crystal, symmetry, system, measured, functional, result
shandite-type Ni3Sn2S2, R-3m, 5 GPa, -, DFT-r2SCAN, density of states within about 0.2 eV of the Fermi level 0.414 states/eV per atom
B11 ZrAg, -, +2.4% axial strain in the [110] direction, unstrained ZrAg (P4/nmm): volume = 19.85 Å³/atom (diffraction), DFT (LDA), volume 19.1 Å³/atom
tetragonal TiAgCu2, I-4m2, -, -, DFT-PBEsol, elastic Debye temperature 317.6 K
WPtSi, F-43m, -, -, RPBE, volume 17.6 Å³/atom
monoclinic zirconium oxide, -, 6 GPa, ZrO2 (P21/c) at ambient pressure: volume = 11.88 Å³/atom (diffraction), DFT-PBE, volume 11.5 Å³/atom
Al4P3N, R3m, -, -, DFT-PBEsol, elastic constant C33 213.3 GPa; elastic constant C44 40.72 GPa; Poisson's ratio (Hill average) 0.303; Vickers hardness (empirical estimate) 6.696 GPa; longitudinal speed of sound in a polycrystal 7.905 km/s; transverse speed of sound in a polycrystal 4.204 km/s
cubic ordered Zr0.75Ti0.25N, Pm-3m, -, -, DFT-PBE, volume 11.7 Å³/atom
rock-salt magnesium selenide, Fm-3m, shear strain of +1.8% between the [110] and [001] directions, "unstrained MgSe (zincblende, F-43m): band gap = 4.0 eV", GW (G0W0@PBE), calculated band gap 2.81 eV